| formula | space group | system | theory | cell volume per atom [Å^3/atom] | measured |
|---|---|---|---|---|---|
| Co4 Mg1 Y1 | F-43m | - | rVV10 | 15 | - |
| H1 Mo2 | I4_1/amd | - | GGA-PBEsol | 11 | - |
| Rb2ScInI4Br2 | P-1 | - | r²SCAN | 42 | - |
| AuCuAsO4 | I-4 | - | r²SCAN | 13 | - |
| Mg3 Pb4 Se2 Te5 | R3m | - | PET-MAD-S 1.6+D3(BJ) (machine-learned potential) | 38 | - |
| ordered In0.4Ga0.4Al0.2As0.6P0.4 | Cm | - | GGA-PBEsol | 24 | - |
| Ca2 P2 Pd1 Zn1 | P-6m2 | - | r²SCAN | 20 | - |
| Ag1 F6 Ga1 Tl2 | P-3m1 | - | GGA-PBEsol | 18 | - |
| Au1 Cu1 Sn1 | I4mm | - | GGA-PBEsol | 17 | - |
| Ag3 Cu1 Sc4 | Im-3m | - | GGA-PBEsol | 19 | - |
| Cu1 La1 Y1 Zn1 | F-43m | - | AM05 | 22 | - |
| ordered Ti0.25Zr0.75S0.25Se1.75 | P3m1 | - | r2SCAN+D3(BJ) | 24 | - |
| Pt3Al | I4/mcm | - | WC | 15 | - |
| LaLuScAu3 | I4/mmm | - | HISS | 23 | - |
| rock-salt SnSe | Fm-3m | - | MS-PBEl | 27 | volume = 27.27 Å³/atom (diffraction) |
| Ga4 Hf1 Sc3 Ta4 | I4mm | -3% uniaxial deformation along [100] | SevenNet-0 (machine-learned potential) | 19 | - |